Lattice constant a: theory against experiment

HoNiBi (F-43m): calculated: DFT (PBEsol) 6.398 Å | experiment: 6.391 Å (polycrystal, powder X-ray diffraction)
EuPtGe3 (I4mm): calculated: DFT (PBEsol) 4.439 Å | experiment: 4.463 Å (293 K, diffraction)
cubic K2PtBr6 (Fm-3m): calculated: r2SCAN meta-GGA 10.37 Å | experiment: 10.36 Å (J1_1 (K2PtCl6 type)); 10.38 Å (K2PtCl6 type (J1_1))
β-USi2 (P6/mmm): calculated: DFT (PBEsol) 3.999 Å | experiment: 4.028 Å (X-ray diffraction); 3.839 Å (diffraction)